Calculated properties

Crystal & Symmetry & Case & Functional & Atomic volume [Å^3/atom] & observed \\
\hline
Bi1 Na1 O6 Ti2 & P4mm & - & DFT-HSE06 & 12.9 & - \\
Hf1 S4 Sn1 & C2/m & - & r²SCAN+D3(BJ) & 22.8 & - \\
omega-phase Ti & - & +0.5% uniaxial strain parallel to [0001] & rMS-RPBEl & 17.3 & unstrained Ti (P63/mmc): volume = 17.64 Å³/atom (diffraction) \\
Bi2 Pb2 Po2 S3 & P$\bar{3}$m1 & - & DFT (LDA) & 28.4 & - \\